Computed values

Compound, Symmetry, Case, Theory, Remark, Result, measured
SnNiLaH2, "P6_3/mmc, #194", "+3% [0001] uniaxial strain, lateral dimensions fixed", r2SCAN, -, "density of states within about 0.2 eV of the Fermi level 0.350 states/eV per atom; energy relative to the unstrained cell 4.390 meV/atom; uniaxial stress, positive in tension 3.027 GPa", -
In2PAs, P-4m2, +2.4% biaxial strain in the (001) plane, PBEsol, -, "energy relative to the unstrained cell 7.112 meV/atom; mean in-plane stress, positive in tension 1.756 GPa", -
Ta2HfC3, "P2/m, #10", -, optB88-vdW, -, density of states within about 0.4 eV of the Fermi level 0.283 states/eV per atom, -
ordered Zr0.5Ti0.5SnS4, "P2/m, #10", -, PBE+D3(BJ), -, density of states within about 0.4 eV of the Fermi level 0.158 states/eV per atom, -
W3Mn3Pt2, P-6m2, +3% biaxial strain in the (11-20) plane, PBEsol, -, lattice constant a 5.562 Å; lattice constant c 4.364 Å; density 16.15 g/cm³; mean distance to the nearest neighbour 2.564 Å; shortest distance from Mn to its first shell of neighbours 2.451 Å; longest distance from Mn to its first shell of neighbours 3.078 Å, -
NaBiHf2O6, P4mm, -, PBE, doubtful, hole mass (harmonic mean over directions) 1.880 m_e, -
PbTiS3, Pm-3m, at 3 GPa, revPBE, -, volume 22 Å³/atom, -
C, -, "sheet, +1% uniaxial strain in its plane, at right angles to a shortest lattice vector", PW91, "doubtful: the k-mesh, or the interpolation on it, may be too coarse; without LO-TO splitting", top optical phonon 1587 cm-1, -
KBaTiNbO6, F-43m, -, r2SCAN, -, lattice constant a 7.995 Å; density 5.371 g/cm³; mean distance to the nearest neighbour 2.161 Å, -
VHfCN, "R3m, #160", -, MACE-MPA-0 (machine-learned potential), -, bulk modulus 245 GPa, -
TaHf4C5, "R-3m, #166", under biaxial strain of -1% in the (10-10) plane, PET-OMAD-S (machine-learned potential), -, "energy relative to the unstrained cell 3.881 meV/atom; mean in-plane stress, positive in tension -5.262 GPa", -
W4S5Se3, P3m1, -2% biaxial strain in the (0001) plane, GFN1-xTB (tight binding), doubtful, hole mass (harmonic mean over directions) 0.882 m_e, -
CuNaH2S2, "Pccm, #49", under biaxial strain of +0.5% in the (010) plane, r2SCAN, -, mean electron mass 0.42 m_e, -
Ta3NbN4O4, Cm, -, PET-OMat-S (machine-learned potential), -, lowest optical phonon at the zone centre (negative if imaginary) 73.59 cm⁻¹, -
ordered ZnIn0.5Al1.5O4, "Cm, #8", uniaxial strain ε = +1% along [100], HSE06@PBE, -, calculated smallest direct gap 3.896 eV, -
AlMn2Sb, "P2_1, #4", cell parameters taken from Mn2AlAs, PBEsol, -, net moment 0.8 μB/atom, -
Cd5HgSe6, Cm, -, PBEsol, -, lattice constant a 15.94 Å; lattice constant b 4.317 Å; lattice constant c 10.27 Å; density 6.029 g/cm³; mean distance to the nearest neighbour 2.638 Å; β of the conventional cell 105.4 °, -
Li4Fe4As3Bi, "P4mm, #99", "-2.4% [001] uniaxial strain, lateral dimensions fixed", MACE-MPA-0 (machine-learned potential), -, "energy relative to the unstrained cell 2.848 meV/atom; uniaxial stress, positive in tension -2.518 GPa", -
ordered Hf0.2Zr0.4Ti0.4N, "R3m, #160", "+2.4% (0001) biaxial strain, out-of-plane dimension fixed", PET-OMAD-S (machine-learned potential), -, "energy relative to the unstrained cell 20.89 meV/atom; mean in-plane stress, positive in tension 12.36 GPa", -
Ga2InP3, "Cm, #8", -, PBE, -, hole mass (harmonic mean over directions) 0.252 m_e, -
TiSnS4, -, sheet, MACE-MPA-0 (machine-learned potential), -, lowest optical phonon at the zone centre (negative if imaginary) -128.2 cm⁻¹, -
β-CaGe2, -, -, PBE, -, energy of formation -0.5 eV/atom, -
LiFe6Ge3Si, R3m, -, PBE, -, lattice constant a 4.993 Å; lattice constant c 19.34 Å; density 7.015 g/cm³; mean distance to the nearest neighbour 2.442 Å; shortest distance from Li to its first shell of neighbours 2.467 Å; longest distance from Li to its first shell of neighbours 2.470 Å, -
C14 Laves phase Fe2Nb, -, -, TPSS, -, net moment 0.7 μB/atom, -
GaLuO3, "P6_3/mmc, #194", uniaxial strain ε = -1.2% along [1-100], PBEsol, -, lowest optical phonon at the zone centre (negative if imaginary) 72.67 cm⁻¹, -
Cr3PO7, "R3m, #160", -, PBE+U, -, energy of formation -2.3 eV/atom, -
LaH2F, "P4/mmm, #123", cell parameters taken from YH2F, PBE, -, calculated band gap 1.2 eV, -
Zr2CO, P4/mmm, -, PBEsol, -, bulk modulus 237 GPa, -
double perovskite WNiBa2O6, -, -, mBJ, -, calculated band gap 3.5 eV, "band gap 3.2 eV (powder, UV-visible diffuse reflectance)"
SnZnTa2, "Pmmm, #47", -, PBE, -, volume 18 Å³/atom, -
GeCO4, "Cc, #9", -, PBE, doubtful, hole mass (harmonic mean over directions) 5.001 m_e, -
ordered In0.5GaAl0.5O3, "Cm, #8", "+1.6% (001) biaxial strain, out-of-plane dimension fixed", PBEsol, -, mean distance to the nearest neighbour 1.870 Å; shortest distance from Al to its first shell of neighbours 1.767 Å; longest distance from Al to its first shell of neighbours 1.827 Å, -